DFT results

We ran PBE0@PBE on the neutral sulfur vacancy (site 2 of 4) in hexagonal MgS [P6₃mc] (supercell of 48 atoms) and found that its calculated largest energy gap near the Fermi level is 3.426 eV and its calculated HOMO-LUMO gap is 3.426 eV. We ran r2SCAN on a tin atom occupying an aluminum lattice site (next to 8 Al and 4 Cu) in monoclinic CuAl₃ [C2/m] (1-in-27 replacement) (remark: doubtful: it includes the strain energy of another functional's geometry) and found that its substitution energy is 0.97 eV. When an orthorhombic Sc₂AlN₃(001) slab [Cmcm] (8.7 Å thick) is calculated with LDA, the calculated VBM–CBM gap is 0.55 eV. We ran PBE on a FeB-type YPt(010) slab (9.0 Å thick) and found that its work function φ is 3.56 eV. We ran HSE06@PBE on an orthorhombic LiCaN(010) slab [Pnma] (7.3 Å thick) and found that its ionization potential (IP) is 3.78 eV. We ran HSE06 on a chlorine atom occupying an oxygen lattice site (site 3 of 10) in monoclinic Ta₃VO₁₀ [Pm] (5% Cl-doped) and found that its calculated HOMO-LUMO gap is 2.302 eV, its net spin magnetic moment per cell is 1 μ_B and its highest spin moment of any atom is 0.987 μ_B. We ran PBE on neutral tungsten on the ruthenium site in trigonal AlWRu [P3m1] (supercell of 27 atoms) and found that its density of states N(E) averaged over approximately EF ± 0.4 eV is 0.639 states/eV per atom. We ran LDA on a cubic Mg₃Cd(111) slab [Pm3̄m] (7.5 Å thick) and found that its surface energy γ is 0.66 J/m². When an orthorhombic BaZnF₄(010) slab [Cmc2₁] (7.3 Å thick) is calculated with B3LYP, the E_vac − E_CBM is 1.91 eV. As measured, AgO4I (I41/a) has a volume of 14.51 Å³/atom (diffraction). When tetragonal AgO₄I [I4̄2m] is calculated with PBEsol, the average volume per atom is 15.4 Å³ per atom. When a cubic Li₃Au(110) slab [Fm3̄m] (8.8 Å thick) is calculated with PBEsol, the work function φ is 3.20 eV. When an orthorhombic MoGeSi(010) slab [Fdd2] (6.6 Å thick) is calculated with PBEsol, the work function φ is 4.35 eV.